Calculated properties

hexagonal Al8NbMo3N16H8 [No. 194] / DFT-PBEsol / ΔEf -0.93 eV per atom
cubic ZrNiSb [No. 216] / DFT (r2SCAN) / calculated density 7.90 g/cm³ / signed distance to the hull of all other phases (positive above) 37 meV/atom / cohesive energy of the solid 4.99 eV per atom / density of states at the Fermi level 0.55 per eV per atom
cubic Ba8Zr3Sb4O24 [No. 221] / hybrid DFT (HSE06) / theoretical band gap Eg 4.69 eV
tetragonal Sr4PtBO3N [No. 129], (110) facet / r2SCAN+rVV10 / E_vac − EF 2.09 eV
tetragonal LaMnSi [No. 129] / hybrid DFT (HSE06) / maximum local moment m_max 4.16 μB / magnetization 0.00 T / energetic preference for ferromagnetism over the lowest-lying alternative ordering -82 meV per magnetic atom [experiment: ordered moment 3.27 μB (powder, for Mn, 1.4 K, neutron diffraction), saturation moment per atom 0.08 μB (PbFCl type)]
hexagonal KScMo12S26 [No. 174] / DFT (r2SCAN) / elastic shear modulus 16 GPa / elastic modulus 41 GPa
orthorhombic CaTi3O7 [No. 62] / the study of doping limits (r2SCAN, against HSE06's band edges) / n-type doping limit (E_CBM − EF) -0.09 eV / lowest Fermi level attainable by p-type doping, referenced to the VBM 1.83 eV
hexagonal V4GaSiC2 [No. 187], neutral missing C atom (Va_C) / DFT (r2SCAN) / change in net spin moment caused by a single vacancy 0.00 μB
Ruddlesden-Popper Sr3Fe2O6 / r2SCAN+U / bulk modulus B0 121 GPa
rhombohedral Hf3Pt2C2 [No. 166] / DFT (r2SCAN) / ΔEf -0.89 eV per atom
rhombohedral LiGaGeO4 [No. 146], H in an interstitial position (H_i) / derived from HSE06, and from the study of a defect (r2SCAN, against HSE06's band edges, with one trapped carrier's self-interaction removed), and from the study of a defect (r2SCAN, against HSE06's band edges) / formation energy of H⁺ with the Fermi level at the H donor level 1.92 eV
tetragonal Pb3O2(OH)2 [No. 82] / vdW-DF-cx / cell volume per atom 20.2 A^3/atom
monoclinic GeSiS3 [No. 14] / hybrid DFT (HSE06) / theoretical band gap Eg 2.90 eV
MgAl2Te4 [I-4] / r2SCAN+rVV10 / elastic shear modulus 17 GPa / elastic modulus 44 GPa
triclinic La16Ir15AsO48 [No. 1] / r2SCANh / net magnetization 0.00 μ_B/atom
tetragonal Sr4LaBiSe4 [No. 87] / DFT (r2SCAN) / cell volume per atom 32.4 A^3/atom
trigonal CsSn9Se18 [No. 164] / r2SCAN+rVV10 / cell volume per atom 35.9 A^3/atom
monoclinic Lu2Sc4WN8 [No. 12], (010) facet / DFT (LDA) / surface formation energy 2.56 J m-2
tetragonal Ti4CuAu3 [No. 129] / DFT (r2SCAN) / theoretical band gap Eg 0.00 eV
hexagonal Y6AgBi2 [No. 189] / DFT (r2SCAN) / elastic shear modulus 32 GPa / elastic modulus 81 GPa
Ba3LaCu4OSe4F3 [P-1] / DFT (r2SCAN) / elastic shear modulus 26 GPa / elastic modulus 68 GPa
orthorhombic MoNiPd [No. 59], (001) facet, non-spin-polarized / DFT (r2SCAN) / surface formation energy 2.33 J m-2
LiY2SbO6 [R3] / DFT (r2SCAN) / cell volume per atom 13.0 A^3/atom
hexagonal UPt3 [No. 194] / DFT-PBEsol / cell volume per atom 17.3 A^3/atom [experiment: volume 17.62 Å³/atom (diffraction)]
monoclinic Hg2Zn2Se3S [No. 7], (010) facet / r2SCAN+rVV10 / surface formation energy 0.38 J m-2
NaTh2N3 [P63/mmc] / DFT (r2SCAN) / cell volume per atom 17.8 A^3/atom
monoclinic Sc2Mn3Co [No. 12] / DFT (r2SCAN) / cell volume per atom 15.5 A^3/atom
monoclinic Re8OsSiAs20 [No. 12] / r2SCAN+rVV10 / ΔEf -0.12 eV per atom
rhombohedral Tl2Zn3Mo6O16 [No. 166] / hybrid DFT (HSE06) / theoretical band gap Eg 2.47 eV
Pt2Br3F5 [P21] / rev-vdW-DF2 / ΔEf -0.95 eV per atom
tetragonal Mn5GeB2 [No. 140] / DFT (r2SCAN) / ΔEf -0.26 eV per atom
AgCu2O4 [C2/m] / DFT (r2SCAN) / calculated density 6.14 g/cm³ / cohesive energy of the solid 3.60 eV per atom / density of states at the Fermi level 0.334 per eV per atom